First-principles data

| Crystal | Symmetry | Theory | V/N [Å^3/atom] | measured |
|---|---|---|---|---|
| orthorhombic Li3NbO4 | Cmcm, No. 63 | r2SCAN+rVV10 | 9.1 | Li3NbO4 (C2/m): volume = 9.48 Å³/atom (300 K, diffraction) |
| Li2Zn2Ga3P5 | I-4m2 | r2SCAN+rVV10 | 17.7 | - |
| 1T-TaS2 | - | r2SCAN+rVV10 | 19.5 | TaS2 (Fmm2): volume = 35.06 Å³/atom (diffraction) |
| hexagonal Mg3In | P63/mmc, No. 194 | r²SCAN | 22.2 | - |
| GaAlI2Cl2 | Fmm2 | r2SCAN+D4 | 35.0 | - |
| orthorhombic VO(OH)2 | Pmc21, No. 26 | r2SCAN+rVV10 | 8.3 | - |
| hexagonal NaLiMg2As2 | P63mc, No. 186 | r2SCAN+rVV10 | 20.4 | - |
| tetragonal MgPd5Si | P4/mmm, No. 123 | r²SCAN | 15.3 | - |
| cubic TiIrP | F-43m, No. 216 | r2SCAN+rVV10 | 15.9 | - |
| Cd2Re2O9 | P1 | r²SCAN | 15.2 | - |
| monoclinic Cu2MgGeSe4 | Pc, No. 7 | r2SCAN+rVV10 | 22.4 | - |
| tetragonal NaZnN | P4/nmm, No. 129 | r²SCAN | 12.5 | - |
| cubic La3GaBr3 | Pm-3m, No. 221 | r2SCAN+rVV10 | 32.5 | volume = 32.03 Å³/atom (diffraction) |
| hexagonal WP | P-6m2, No. 187 | r²SCAN | 14.5 | WP (Pnma): volume = 14.39 Å³/atom (diffraction) |
| monoclinic ZnHfF6 | C2/m, No. 12 | r²SCAN | 15.3 | - |
| orthorhombic ZnHBr | P212121, No. 19 | r2SCAN+rVV10 | 19.3 | - |